DFT results

We ran PBE on wurtzite CdTe in P63mc and found that its average volume per atom is 36 Å^3/atom. In experiments on CdTe (F-43m), the volume is 34.01 Å³/atom (diffraction).
We ran r²SCAN on ordered GaTe₀.₅S₀.₅ in Fmmm and found that its average volume per atom is 26 Å^3/atom.
We ran PBE on Si6GeSn5 in P3m1 and found that its average volume per atom is 27 Å^3/atom.
We ran PBE on Na₂TaBiO₆ in P4/mmm and found that its average volume per atom is 14 Å^3/atom.